| Formula | Symmetry | experimental value | Method | Volume [Å³/atom] |
|---|---|---|---|---|
| orthorhombic MgEuBaTe3 | Cmcm | - | r²SCAN+rVV10 | 35 |
| tetragonal FeMn2O4 | I41/amd | - | r²SCAN+U | 11 |
| trigonal Pt9Ca3SiB2 | P-3m1 | - | DFT-r2SCAN | 17 |
| SrPd2As2 | I4/mmm | - | DFT-r2SCAN | 21 |
| trigonal Al2BaSi2 | P-3m1 | Al2BaSi2 (Pnma): volume 23.17 Å³/atom (90 K, diffraction) | DFT-r2SCAN | 24 |
| orthorhombic Mo3W | Cmmm | - | DFT-r2SCAN | 16 |
| orthorhombic Ga2PdLa5 | Pbam | - | DFT-r2SCAN | 30 |
| SrV3(BO3)4 | P1 | - | r²SCAN+U | 10 |
| monoclinic CoCuAg2F6 | P21/c | - | r²SCAN+U | 12 |
| Cs2BaNpO5 | Immm | - | DFT-r2SCAN | 21 |
| LaI2F | R3m | - | r²SCAN+rVV10 | 31 |
| orthorhombic Ba2GeSbSe5 | Cmc21 | - | r²SCAN+rVV10 | 29 |